First-principles data

compound  space group  case  theory  remark  result  experimental value
Au2SnBi  P-6m2  Si substituting for Bi, 1 in 8  BEEF-vdW  doubtful: it includes the strain energy of another functional's geometry  substitutional energy 0.6 eV  -
Nb3CN2  P-6m2, no. 187  -  r²SCAN+SOC  -  near-Fermi-level density of states (DOS, window half-width ≈ 0.4 eV) 0.389 states/eV per atom  -
K2IrCl2Br4  C2/m, no. 12  (110) face, 11.5 Å film  PBEsol  -  vacuum work function 5.9 eV  -
ZrV7C4S4  C2/m, no. 12  close pair  LDA  -  near-Fermi-level density of states (DOS, window half-width ≈ 0.4 eV) 0.694 states/eV per atom  -
Y6Bi2Sb3Te  P-1  In substituting for Sb (site 1 of 2), 1 in 9  HSE06  -  near-Fermi-level density of states (DOS, window half-width ≈ 0.4 eV) 0.175 states/eV per atom  -
YZr3  P63/mmc, no. 194  (10-11) face, 7.7 Å film  r2SCAN  -  vacuum work function 3.3 eV  -
PtCoO2 delafossite  -  -  LDA+U  -  near-Fermi-level density of states (DOS, window half-width ≈ 0.4 eV) 0.200 states/eV per atom  -
YAu4  C2/m, no. 12  (100) face, 10.0 Å film  HISS  -  vacuum work function 4.5 eV  -
Ni3Fe  P63/mmc, no. 194  (0001) face, 8.0 Å film  SCAN+rVV10  -  vacuum work function 5.2 eV  -
Hf2Ni3Cu4  C2/m, no. 12  -  SevenNet-l3i5 (machine-learned potential)  -  atomic volume 13 Å^3/atom  -
Pt3Ag2  P-3m1, no. 164  (10-11) face, 9.4 Å film  PBEsol  -  near-Fermi-level density of states (DOS, window half-width ≈ 0.2 eV) 0.869 states/eV per atom  -
TiTe4  P4/mcc, no. 124  (110) face, 18.2 Å film  LDA  -  vacuum work function 4.7 eV  -
Rb2KCoH6  Fm-3m, no. 225  -  DD-r²SCANH  -  calculated largest gap near EF 6.569 eV; calculated energy separation between the highest filled and lowest empty states 6.569 eV  -
ScZn2  P63/mmc, no. 194  (10-10) face, 4.5 Å film  vdW-DF-C09  -  vacuum work function 2.6 eV  -
L10 CoPt  P4/mmm  -  PBEsol  -  near-Fermi-level density of states (DOS, window half-width ≈ 0.4 eV) 1.168 states/eV per atom; spin polarization P close to the Fermi level -54.13 %; largest local spin magnetic moment μ_spin 1.883 μ_B  ordered moment = 1.7 μB (for Co, on a powder)
Ti6CuTe2  P-62m  (10-10) surface, 6.1 Å film  HSE06  -  calculated VBM–CBM gap 0.0 eV  -
ordered AgAlS1.5Te0.5  C2, no. 5  -  r2SCAN  -  average electron effective mass 0.23 m_0  -
MgPdGa  P-62m  -  WC  -  near-Fermi-level density of states (DOS, window half-width ≈ 0.4 eV) 0.369 states/eV per atom  -
Na3VO3S  R3c  Si substituting for V, 1 in 4  r2SCAN  -  calculated largest gap near EF 3.207 eV; calculated energy separation between the highest filled and lowest empty states 0.000 eV  -
In2GaN3  P-3m1, no. 164  -  optB86b-vdW  -  calculated VBM–CBM gap 0.4 eV  -
Ti3MoCu2  P4/mmm  -  SevenNet-0 (machine-learned potential)  -  E_f -0.2 eV per atom  -
Cs2ZnSnSe4  I-42m, no. 121  -  HSE06  -  stiffness matrix element C44 7.68 GPa; Poisson's ratio νH in the Hill approximation 0.267; polycrystalline longitudinal sound velocity 2.636 km s⁻¹; S-wave velocity of the polycrystalline material 1.487 km s⁻¹; Debye temperature derived from elastic moduli 153.2 K  -
MgYNiCu  F-43m  (110) surface, 11.4 Å film  WC  doubtful: it includes the strain energy of another functional's geometry  surface energy γ 1.2 J m-2  -
TiRh2Au6  Immm, no. 71  -  r2SCAN  -  atomic volume 16 Å^3/atom  -